Computed values

* Cs$_2$TlTiCl$_6$ in No. 225: r2SCAN max. atomic spin moment m$_s$ 0.871 μB
* 2H-ScCuO$_2$ in No. 194, substitutional Ir on the Cu site, 1 in every 8 substituted: PBEsol (remark: doubtful: differences from other cells or methods may come from unequal k-meshes, smearings or other settings) max. atomic spin moment m$_s$ 1.017 μB
* Ti5V3O16 in P1: BEEF-vdW max. atomic spin moment m$_s$ 0.981 μB
* WVS3Te in P3m1, no. 156: HSE06+D3(BJ) max. atomic spin moment m$_s$ 1.274 μB
* CaMnCl4 in P2/m, sheet, 1 layer: optB86b-vdW+U max. atomic spin moment m$_s$ 4.605 μB
* chalcopyrite CuInSe2 in I-42d, Ni substituting for Cu, 10% Ni: PBEsol max. atomic spin moment m$_s$ 0.574 μB
* SrCa$_2$CuF$_8$ in No. 2: LDA+U max. atomic spin moment m$_s$ 0.735 μB
* OsHBr$_4$Cl$_2$ in No. 2: r2SCAN+D3(BJ) max. atomic spin moment m$_s$ 1.957 μB, enthalpy of mixing ΔH$_{mix}$ from the C2/m end members OsHBr$_6$ and OsHCl$_6$ 1.813 meV per atom
* TiMnO$_4$ (001) in No. 13, film 9.7 angstroms in thickness: HISS (remark: not the ground state) max. atomic spin moment m$_s$ 2.732 μB
* alpha-copper divanadate (010), film 10.2 angstroms in thickness: PBEsol (remark: not the ground state) max. atomic spin moment m$_s$ 0.543 μB
* HfZr2SnSe8 in P-3m1, Nb substituting for Hf, 1 in 4: r2SCAN+D3(BJ) max. atomic spin moment m$_s$ 0.700 μB
* Cs4RuO4 in C2/m, (010) surface, 13.2 Å film: r2SCAN+rVV10 max. atomic spin moment m$_s$ 1.105 μB
* iron metagermanate clinopyroxene (001), film 10.0 angstroms in thickness: EV93 max. atomic spin moment m$_s$ 3.622 μB
* BaCoTaO$_5$ (110) in No. 15, film 10.6 angstroms in thickness: HSE03 max. atomic spin moment m$_s$ 2.950 μB
* AgCo$_2$NiF$_8$ (010) in No. 65, film 10.2 angstroms in thickness: PBEsol (remark: not the ground state) max. atomic spin moment m$_s$ 2.833 μB
* Nb$_2$Co$_7$ (001) in No. 12, film 17.5 angstroms in thickness: HSE06 max. atomic spin moment m$_s$ 1.982 μB
* ErSF (100) in No. 129, film 3.7 angstroms in thickness: PBEsol (remark: not the ground state) max. atomic spin moment m$_s$ 2.753 μB
* güggenite (MgCu$_2$O$_3$), substitutional Ir on the Mg site, 1 in every 8 substituted: PBEsol max. atomic spin moment m$_s$ 0.242 μB
* KGeVCl$_6$ (11$\bar{2}$0) in No. 149, film 13.0 angstroms in thickness: r2SCAN (remark: doubtful: the result may have an error that comes from the set-up or the analysis) max. atomic spin moment m$_s$ 1.825 μB
* Hf$_4$ZrS$_9$Se in No. 156, neutral Hf self-interstitial, 60 atoms per supercell: r2SCAN max. atomic spin moment m$_s$ 0.000 μB
* HfZrMoO$_6$ in No. 8: r2SCAN+rVV10 max. atomic spin moment m$_s$ 1.783 μB
* ordered In$_{0.375}$Al$_{0.625}$P in No. 160, neutral P-site vacancy (site 3 of 8), 48 atoms per supercell: r2SCAN max. atomic spin moment m$_s$ 0.091 μB
* Ca$_2$MnI$_6$, sheet: PBEsol+U max. atomic spin moment m$_s$ 4.584 μB
* silver nickel oxide (AgNiO$_2$), (100) film, thickness ≈ 10 Å, indices referred to the ordered cell, S substituted for the outermost O: r2SCAN max. atomic spin moment m$_s$ 0.837 μB
* VAlO$_3$ in No. 11: r2SCAN (remark: not the ground state) max. atomic spin moment m$_s$ 1.686 μB
* BaFe2P2O8 in R-3: r2SCAN+rVV10 max. atomic spin moment m$_s$ 3.586 μB; vs measured: ordered moment 5 μB (for Fe, powder neutron diffraction)
* La$_2$Co$_2$O$_5$ in No. 15: r2SCAN max. atomic spin moment m$_s$ 2.490 μB
* AgCrTiS$_4$ in No. 3: LDA max. atomic spin moment m$_s$ 3.042 μB
* CaVO$_2$ in No. 12: PBEsol+U max. atomic spin moment m$_s$ 2.357 μB
* ScNiF$_5$ in No. 15: LDA (remark: not the ground state) max. atomic spin moment m$_s$ 1.681 μB
* FrK$_2$CrO$_4$ in No. 121: r2SCAN max. atomic spin moment m$_s$ 0.810 μB
* AgCu2Cl4 in P-42m: HSEsol max. atomic spin moment m$_s$ 0.355 μB